{"formula": "Cr3Te", "sg": "Fm-3m", "case": "(110) surface, 6.3 Å film", "xc": "DFT (LDA)", "remark": "doubtful", "workfunction [eV]": 4.72}
{"formula": "Ni2AuSn", "sg": "Fm-3m", "case": "(110) surface, 8.6 Å film", "xc": "DFT-PBEsol", "workfunction [eV]": 4.86}
{"formula": "6R-TaSe2", "sg": "R3m", "case": "free-standing 2D crystal, 2 layers", "xc": "DFT-PBE", "remark": "doubtful", "workfunction [eV]": 5.35, "experiment": "TaSe2 (P63/mmc): work function 5.5 eV (film, 4 layers, in-situ ultraviolet photoemission)"}
{"formula": "FeB-type TiSi(001) surface", "case": "7.4 Å film", "xc": "DFT-PBEsol", "workfunction [eV]": 4.12}